Computed values

Within PBE, NiSi3P4 (space group I-42m, no. 121) is found to have a modulus of elasticity in shear of 61 GPa and a tensile modulus of 154 GPa.
Within r2SCAN+U, RbFeOF2 (space group Cm, no. 8) is found to have a largest local moment of 3.82 μB, a volume magnetization μ_0M of 0.00 T and an E(lowest non-FM order) − E(FM) of -253 meV per magnetic atom.
Within HSE06, Li3YBr6 (space group C2/m) is found to have a calculated band gap E_g of 5.24 eV.
Within r²SCAN, Pd2ClF3 (space group Pmn21) is found to have a cell volume per atom of 15.5 Å³ per atom.
Within r²SCAN, LiMgSbO4 (space group Imma, no. 74) is found to have a magnetization M of 0.00 Bohr magnetons per atom.
Within PBEsol, AuIn2 (space group Fm-3m, no. 225) is found to have a calculated band gap E_g of 0.00 eV. In the lab, it shows a band gap of 0 eV (a metal, no gap).
Within r²SCAN, orthorhombic CsPbBr3 (space group Pnma) is found to have a cell volume per atom of 40.5 Å³ per atom. Experiment gives it a volume of 39.83 Å³/atom (diffraction).
Within r²SCAN, chromium oxide hydroxide (CrO(OH)) (space group R3m, no. 160) is found to have a cell volume per atom of 8.7 Å³ per atom. When it is measured, the volume is 8.56 Å³/atom (300 K, diffraction).
PaOs2Si2 (space group I4/mmm, no. 139) was studied in r²SCAN, where its E_f equals -0.76 eV per atom.
Within r²SCAN, Pd2As2Se3 (space group Pmn21, no. 31) is found to have a calculated direct gap E_g^dir of 0.83 eV.
Au2TaI2F5 (space group P-1, no. 2) was studied in r2SCAN+rVV10, where its E_f equals -2.03 eV per atom.
Li2FeSi5O12 (space group C2) was studied in r²SCAN (remark: the magnetic order is undecided), where its magnetization M equals 0.20 Bohr magnetons per atom.
Within r2SCAN+rVV10, Co5Ru3P4 (space group Pm, no. 6) is found to have a magnetization M of 0.49 Bohr magnetons per atom.
Within HSE06, Bi2InO3I3 (space group Pmmn, no. 59) is found to have a calculated band gap E_g of 2.00 eV.
K3Mn2Pd2F12 (space group P1) was studied in r2SCAN+U (remark: the magnetic order is undecided), where its magnetization M equals 0.47 Bohr magnetons per atom.
Within r2SCAN+rVV10, EuTaO4 (space group C2/c) is found to have an E_f of -3.32 eV per atom.